Simulation summary

DFT (PBEsol) gives scandium aluminate in No. 12 a hole mass (harmonic mean over directions) of 1.988 m_e. DFT (PBE) predicts that PdNiSi2 in P21/m (+3% biaxial strain in the (001) plane) has a lattice constant a of 5.582 Å, a lattice constant b of 3.516 Å, a lattice constant c of 5.731 Å, a density of 6.534 g/cm³, a mean distance to the nearest neighbour of 2.358 Å and a shortest distance from Pd to its first shell of neighbours of 2.455 Å. LAK predicts that Sc₂InGa₂N₅ (scandium indium gallium nitride) in No. 166 (fixed Sc₂InAl₂N₅ cell) has a mean electron effective mass of 0.54 electron masses. DFT (PBEsol) predicts that In₃AlN₄ (indium aluminum nitride) in No. 12 (+1% uniaxial deformation along [001]) has a calculated smallest direct gap of 1.352 eV. DFT (PBE) gives MnNiP (manganese nickel phosphide) in No. 62 a formation energy of -0.56 eV per atom. r²SCAN+D3(BJ) gives 2H-niobium diselenide in No. 194 (-0.5% (0001) biaxial strain) a density of states within about 0.2 eV of the Fermi level of 0.863 states/eV per atom, an energy relative to the unstrained cell of 0.755 meV/atom and a mean in-plane stress, positive in tension of -1.018 GPa. DFT (PBEsol) gives a 2D form of cadmium(II) fluoride (+3.2% uniaxial strain along the shortest lattice vector, other dimensions fixed) a calculated band gap of 3.73 eV. GFN1-xTB (tight binding) gives wurtzite silicon carbide (B4-type starting model) an energy relative to the Cm structure of -483.2 meV/atom. DFT (LDA) gives a sheet of TiSnSSe3 (-1% uniaxial strain along a shortest lattice vector) an energy relative to the unstrained cell of 0.909 meV/atom and a uniaxial stress, positive in tension of -0.712 N/m. DFT (PBEsol) predicts that intermetallic CuAl in No. 221 has a volume of 13.0 Å³ per atom. When CuAl (C2/m) is measured, the volume is 14.03 Å³/atom (diffraction). BLYP predicts that lithium tantalate in No. 127 has a volume of 11.9 Å³ per atom. Experiment gives LiTaO3 (R3c) a volume of 10.56 Å³/atom (diffraction). revTPSS predicts that Y₂CdSe₄ (yttrium cadmium selenide) in No. 156 (under 1.5 GPa pressure) has a calculated smallest direct gap of 0.769 eV. DFT (PBEsol) gives corundum-type In2O3 in R-3c (-1% biaxial strain in the (11-20) plane) a volume of 12.7 Å³ per atom. When unstrained In2O3 (R-3c) is measured, the volume is 12.61 Å³/atom (diffraction). DFT (PBEsol) predicts that MgZn₃S₄ (magnesium zinc sulfide) in No. 156 (-3.6% uniaxial deformation along [0001]) has a lowest optical phonon at the zone centre (negative if imaginary) of 44.65 cm⁻¹, a mean electronic relative permittivity of 5.516, a long-wavelength refractive index (mean over directions) of 2.349 and a birefringence (extraordinary less ordinary index) of -0.033. r²SCAN+rVV10 predicts that Ge₂OF₂ in No. 12 (-1% (001) biaxial strain) has a volume of 15.2 Å³ per atom. hybrid DFT (HSE06) gives h-BN in P63/mmc a calculated band gap of 4.78 eV. In the lab, BN (P63/mmc) shows a band gap of 6.0 eV (hexagonal).